Computed values

GGA-PBEsol predicts that B11 ZrAg [P4/nmm] has a volume per atom of 19.4 Å³ per atom. In the lab, ZrAg (P4/nmm) shows a volume of 19.85 Å³/atom (diffraction).

GGA-PBE gives the (010) surface of Mg2CdHgTe4 [Cm] (4.7 Å film) an average nearest-neighbor distance of 2.763 angstrom, a separation of the film's two opposite outermost atomic planes of 2.936 angstrom and a shortest nearest-neighbor distance of 2.740 angstrom.

r2SCAN+rVV10 predicts that In substituting for Si in β-tin Si [I41/amd] (6.25% In) (remark: doubtful: it relaxed to a cell whose proportions differ from the given one's by over 8%) has a D(E) averaged from about 0.4 eV below to about 0.4 eV above EF of 0.253 states/eV per atom.

LDA gives a sheet of Sb4Se3S3 an EA of 4.46 eV.

r²SCAN predicts that an antimony dopant on a germanium site (SbGe) (site 3 of 3) in SnSi4C2Ge3 [Cm, #8] (1 in 9) has an a-axis length of 12.25 angstrom, a cell length b of 3.722 angstrom, a lattice parameter c of 9.021 angstrom, a mean dopant-site bond length (CN = 4) of 2.550 angstrom and a relative change in volume per atom of 1.810 %.

GGA-PBE predicts that a (100)-oriented Ni3Pd surface [Pmmn, #59] (4.2 Å film) has a D(E) averaged from about 0.2 eV below to about 0.2 eV above EF of 1.870 states/eV per atom, a spin polarisation in the vicinity of the Fermi level of -78.96 % and a largest local spin magnetic moment μ_spin of 0.762 μB.

GGA-PBEsol gives a silicon dopant on a gallium site (SiGa) (next to 4 Sb) in In2Ga4P3Sb3 [Pmm2, #25] (1 in 8) a substitution energy E_sub of 1.00 eV.

LDA gives a 2D sheet of alpha-SnSe (4 layers) a hole effective mass (harmonic mean over directions) of 0.254 m₀.

GGA-PBE gives a (11-20)-oriented Ti2PBr surface [P-6m2, #187] (6.7 Å film) a vacuum work function of 3.75 eV.

PET-OMAD-S (machine-learned potential) predicts that neutral gold on the indium site (AuIn) in RbAu4In2 [I4/mcm, #140] (28-atom cell, from the pure elements) has an E_form of 0.66 eV.

RPBE+D3 predicts that a (0001)-oriented α-quartz SiO2 surface [P3_221, #154] (5.5 Å film) has an EA of 4.46 eV. Measurements on SiO2 (amorphous) find an electron affinity of 0.9 eV (300 K, approximate).

MACE-MPA-0 (machine-learned potential) predicts that PtPdGe2 [Pmn2_1, #31] has a Hill shear modulus of 42.99 GPa and a modulus of elasticity (Hill average) of 116.1 GPa.

revTPSS predicts that a hafnium dopant on a niobium site (HfNb) (site 1 of 2) in TaNb2BiO10 [Amm2, #38] (1 in 4) has a total magnetization of the cell of 1 μB and a largest local spin magnetic moment μ_spin of 0.175 μB.

HSE predicts that Bi substituting for Mg in MgO [Fm-3m] (12.5% Bi) (remark: doubtful) has a total magnetization of the cell of 0.111 μB and a largest local spin magnetic moment μ_spin of 0.033 μB.

HSE predicts that a (10-10)-oriented Sc2InN3 surface [P-3m1, #164] (11.2 Å film) has a theoretical Eg of 0.82 eV.

MACE-MPA-0 (machine-learned potential) gives a (10-10)-oriented delta′-NbN surface [P6_3/mmc, #194] (10.3 Å film) a surface energy γ of 1.73 J/m^2.